Simulation summary

r²SCAN run on Cu2S2Se2TiZn (P1, triclinic) finished: mean atomic volume = 20.3 Å³/atom
LDA run on tiemannite (mercuric selenide) finished: mean atomic volume = 28.0 Å³/atom; vs measured: volume 27.98 Å³/atom (diffraction)
PET-OMat-S (machine-learned potential) run on C2TiZr2 (Immm, orthorhombic), (001) biaxial strain, ε = +1% finished: mean atomic volume = 14.7 Å³/atom
r²SCAN run on As2HfMn2 (I4/mmm, tetragonal) finished: mean atomic volume = 14.7 Å³/atom